When CsK$_2$TlCl$_4$ (space group P2/m, #10) ((001) in-plane biaxial strain of +1.6%) is calculated with r²SCAN, the volume per atom is 34.9 Å3/atom.

We ran PET-OMat-S (machine-learned potential) on Yb2Ag3RuSi4 (space group C222) and found that its volume per atom is 17.6 Å3/atom.

When CsBeBrCl$_2$ (space group Cc, #9) is calculated with r²SCAN, the volume per atom is 31.4 Å3/atom.

We ran SCAN+rVV10 on LiAl3 (space group Cmmm) and found that its volume per atom is 16.1 Å3/atom.

When K$_2$CdPbO$_4$ (space group I$\bar{4}$2m, #121) is calculated with SevenNet-0 (machine-learned potential), the volume per atom is 20.6 Å3/atom.

When TaCoCuAl (space group Pmm2) is calculated with r²SCAN, the volume per atom is 13.5 Å3/atom.

When Ga$_4$N$_3$As (space group P3m1, #156) (uniaxially strained by +3% along [1$\bar{1}$00]) is calculated with HSE06, the volume per atom is 14.0 Å3/atom.

We ran PBEsol0+SOC on ordered Si$_{0.5}$Ge$_{0.1}$Sn$_{0.4}$ (space group I$\bar{4}$m2, #119) (at 4 GPa) and found that its volume per atom is 24.1 Å3/atom.

When SnBr2I2 (space group C2/c) is calculated with LDA, the volume per atom is 36.9 Å3/atom.

We ran LDA on MgCrO$_4$ (space group Cmcm, #63) and found that its volume per atom is 11.5 Å3/atom. Measurements on it find a volume of 11.78 Å³/atom (diffraction).

We ran PET-OMat-S (machine-learned potential) on Al3PSb2 (space group I-4m2) (at 1.5 GPa) and found that its volume per atom is 26.1 Å3/atom.

We ran PET-OMat-S (machine-learned potential) on InGaAsSb (space group P$\bar{4}$m2, #115) and found that its volume per atom is 29.9 Å3/atom.